First-principles data

In the lab, SiS2 (I-42d) shows a volume of 21.34 Å³/atom (diffraction). With DFT (LDA), we obtain for SiS$_2$ (P3$_2$21, no. 154) a volume of 20.2 Å³ per atom.

With RS-DDH, we obtain for zircon-type HfSiO$_4$ a calculated smallest direct gap of 8.425 eV.

With MACE-MPA-0 (machine-learned potential), we obtain for HfRuVSi$_2$ (I-4m2, no. 119) a formation energy of -0.60 eV per atom.

Calculations on Y$_5$Si$_2$O$_{12}$ (C2/m, no. 12) with hybrid DFT (HSE06) yield a calculated band gap of 0.00 eV.